niobium iron boride Nb$_2$FeB$_2$ (space group P4/mbm)
functional: r²SCAN
density: 7.65 g/cm³
energy above competing phases: 19 meV/atom
cohesive energy: 6.64 eV/atom
states at Fermi level: 0.32 per eV per atom

Cu3Au-type Pd$_3$Pb
functional: r²SCAN
formation energy: -0.32 eV/atom
expt.: formation enthalpy = -118 kJ/mol (give or take 0.032, by direct synthesis calorimetry)

scandium copper nitride Sc$_3$CuN (space group R$\bar{3}$c)
functional: r²SCAN+rVV10
asymmetry η of the gradient at Sc: 0.09
quadrupole coupling of ⁴⁵Sc: 33.41 MHz

Na2NiRuAs2 (space group P4/nmm)
functional: r²SCAN
net magnetic moment: 0.00 μB/atom

half-Heusler ZrNiSn, temperature: 300
functional: r²SCAN
share of the heat-carrying phonons' scattering that is by four-phonon collisions at 300 K by the Boltzmann equation in r2SCAN: 4 %
free path beyond which half of the heat is carried at 300 K by the Boltzmann equation in r2SCAN: 47.1 nm
rise in the lattice thermal conductivity in r2SCAN at 300 K with one isotope of each element: 11.6 %

NaZrO(PO4) (space group C2/c)
functional: r²SCAN
formation energy: -2.94 eV/atom

lithium iodide LiI (space group P6$_3$mc)
functional: GGA-PBEsol
density: 3.50 g/cm³
expt.: LiI (B1, Fm-3m): density = 4.06 g/cm³

LiSbTeO$_6$ (space group P312)
functional: vdW-DF-cx
formation energy: -1.39 eV/atom

Lu-Hg compound LuHg$_3$ (space group Cmcm)
functional: linear response in PBEsol
electron-phonon coupling λ: 0.53

YZnAl (space group P63mc)
functional: r²SCAN
net magnetic moment: 0.00 μB/atom

yttrium technetium boride YTcB$_2$ (space group Pnma)
functional: GGA-PBEsol
mean linear thermal expansion at 300 K in the full quasi-harmonic approximation by PBEsol: 6.5 10⁻⁶/K
share of the other modes' expansion at 300 K that stiffening modes cancel, by PBEsol: 0.0 %
mismatch with 8 × 10⁻⁶/K of the mean linear thermal expansion from 300 to 1000 K by PBEsol: 0.4 10⁻⁶/K

ordered Ba$_{0.5}$Sr$_{0.5}$Cu (space group P$\bar{6}$m2)
functional: r²SCAN+rVV10
density: 4.49 g/cm³
energy above competing phases: 3 meV/atom
cohesive energy: 3.14 eV/atom
states at Fermi level: 0.58 per eV per atom

cubic BAs (space group F$\bar{4}$3m)
functional: r²SCAN
density: 5.20 g/cm³
energy above competing phases: 19 meV/atom
cohesive energy: 4.63 eV/atom
expt.: density = 5.22 g/cm³

Ra3Pd2PtHg3 (space group P-62m)
functional: r²SCAN
formation energy: -0.53 eV/atom

K$_2$Ir$_4$BP$_3$ (space group P4mm)
functional: r²SCAN
density: 8.06 g/cm³
energy above competing phases: 24 meV/atom
cohesive energy: 5.26 eV/atom
states at Fermi level: 0.33 per eV per atom

Li$_2$WO$_4$·H$_2$O (space group P1)
functional: GGA-PBEsol
net magnetic moment: 0.00 μB/atom

BeSiN2 (space group P-4m2)
functional: r²SCAN
net magnetic moment: 0.00 μB/atom

RbGaGe2O6 (space group Fdd2)
functional: r²SCAN
density: 3.77 g/cm³
energy above competing phases: 92 meV/atom
cohesive energy: 4.72 eV/atom

NaYGeS4 (space group P21)
functional: r²SCAN, at 0 K, by one route
spontaneous polarisation: 2.7 μC/cm²

K$_2$Na(BF$_4$)$_3$ (space group P2$_1$3)
functional: r²SCAN
electronic permittivity: 1.66

BaPb3Sn2 (space group P-3m1), wavelength: 689, thickness: 10
functional: r²SCAN
yellowness b*: -1
chroma C*: 1
share of sunlight that a flat surface absorbs: 30 %
transmittance of daylight through a film 10 nm thick: 17 %
width of the hyperbolic range of photon energy: 0.00 eV
contrast of the reflectance between polarisations at 689 nm: 21 points

niobium nitride Nb$_3$N$_4$ (space group I$\bar{4}$m2)
functional: phonons alone in r²SCAN, at 300 K
mean free path of electrons at 300 K in r2SCAN: 2.3 nm

rhombohedral CsPbF$_3$
functional: r²SCAN
density: 5.97 g/cm³
energy above competing phases: -15 meV/atom
cohesive energy: 3.93 eV/atom
expt.: CsPbF3 (Pm-3m): density = 6 g/cm³

lithium germanide Li$_3$Ge (space group P6$_3$/mmc)
functional: r²SCAN
ratio of the second-greatest to the greatest of the three principal plasma energies: 1